DFT results

With r2SCAN meta-GGA, we obtain for Ba₄O₁₅PbTi₅ (P4/mmm) (-1.5% strain along [110], no Poisson relaxation) a mean electron effective mass of 0.66 electron masses.
With DFT (PBEsol), we obtain for Ru2FeSn (Fm-3m) a density of 10.77 g/cm³, a mean distance to the nearest neighbour of 2.662 Å, a lattice constant a of 6.148 Å and a mean distance from the Sn site to its 8 nearest neighbours of 2.662 Å. In experiments on Ru2FeSn (Fm-3m), a = 6.186 Å (15 K, neutron powder diffraction).
Calculations on LiBiO2 (P4mm) (+4.5% biaxial strain in the (100) plane) with r²SCAN+D4 yield a volume of 14.5 Å³ per atom. Experiment gives unstrained LiBiO2 (Ibam) a volume of 14.51 Å³/atom (diffraction).
Calculations on Ga₄SSe₂Te (P3m1) with DFT-LDA (remark: doubtful: it includes the strain energy of another functional's geometry) yield a formation energy of -0.48 eV per atom.
With DFT (PBE), we obtain for BrI₂PbRb (Pmmm) (Pmmm prior to relaxation) (remark: doubtful: it includes the strain energy of another functional's geometry) a formation energy of -1.14 eV per atom.
With DFT (PBEsol), we obtain for LiMn₄O₈ (R3̄m) (+2% uniaxial deformation along [0001]) a mean transverse strain of -0.074 %.
Calculations on AlB₅P₆ (Cm) with GFN1-xTB (tight binding) yield a volume of 13.5 Å³ per atom.
With DFT (PBE), we obtain for Co₂NiSi₆ (I4/mmm) (+0.8% (110) biaxial strain) a volume of 13.1 Å³ per atom.
Calculations on α-quartz silica (P3₁21) (+1% (0001) biaxial strain) with DFT (PBE) yield a strain normal to the (0001) plane of -0.218 %.
With PET-MAD-S 1.6 (machine-learned potential), we obtain for AsNbSe₄ (Cmmm) (remark: without LO-TO splitting) a highest zone-center phonon frequency of 229 cm⁻¹.
With rev-vdW-DF2, we obtain for Mn2AsCl (P4mm) (remark: not the ground state) a density of states within about 0.2 eV of the Fermi level of 0.791 states/eV per atom, a mean Fermi velocity of 2.033 10⁵ m/s, a spin polarisation near the Fermi level of 58.31 % and a largest spin moment on one atom of 1.533 μB.
Calculations on Ge₃Si₂Sn (Cm) (Cm configuration) with GFN1-xTB (tight binding) yield a shear modulus (Hill average) of 32.63 GPa, a Young's modulus (Hill average) of 85.01 GPa, a highest zone-centre vibration of the computed cell of 350.3 cm⁻¹ and an energy relative to the Imm2 order of 10.13 meV/atom.
With DFT (PBE), we obtain for MgO₁₀Sr₄Ti₃ (I4/mmm) a density of states within about 0.4 eV of the Fermi level of 0.271 states/eV per atom, a spin polarisation near the Fermi level of 18.05 % and a largest spin moment on one atom of 0.380 μB.
With DFT-LDA, we obtain for Hf₂O₈TaW (Cmmm) a volume of 11.7 Å³ per atom.
Calculations on N₂NbRu₂ (R3m) with PET-OMAD-S (machine-learned potential) (remark: doubtful: the cell's symmetry or starting geometry may have kept it from a lower structure) yield a formation energy of 0.08 eV per atom.
Calculations on ordered Mg₀.₅Zn₀.₅O (P3m1) (+1% (0001) biaxial strain) with DFT (PBEsol) yield a lowest optical phonon at the zone centre (negative if imaginary) of 133.0 cm⁻¹ and a mean electronic relative permittivity of 3.829.
With DFT (PBEsol), we obtain for ordered Na₀.₂₅Li₁.₇₅O (Cm) (+0.5% (010) biaxial strain) an energy relative to the unstrained cell of 0.132 meV/atom and a mean in-plane stress, positive in tension of 0.668 GPa.
With PBE+D3(BJ), we obtain for ordered WS₁.₂₅Se₀.₇₅ (Pm) (+0.5% (001) biaxial strain) a volume of 18.5 Å³ per atom.
Calculations on a sheet of InScSTe2 with DFT (PBEsol) (remark: doubtful) yield an ionization potential of 4.95 eV.
Calculations on lonsdaleite germanium (-2.4% (0001) biaxial strain) with DFT (PBE) yield a volume of 23.2 Å³ per atom. When unstrained Ge (Fd-3m) is measured, the volume is 22.64 Å³/atom (298 K, diffraction).
Calculations on AgAlCo₂ (P6̄m2) with WC yield a formation energy of 0.13 eV per atom.
With PBE0, we obtain for LaScAl2O6 (P-3m1) (-0.5% biaxial strain in the (10-10) plane) a computed band gap of 5.85 eV.
Calculations on NbMoRu6 (P4/mmm) with PET-OMat-S (machine-learned potential) yield a shear modulus (Hill average) of 126.7 GPa, a Young's modulus (Hill average) of 328.5 GPa, an elastic constant C11 of 375.6 GPa, an elastic constant C12 of 214.7 GPa, an elastic constant C13 of 216.7 GPa and an elastic constant C33 of 371.9 GPa.
With DFT (PBEsol), we obtain for ScInN2 (Pmm2) (-1.5% biaxial strain in the (001) plane) a volume of 11.7 Å³ per atom.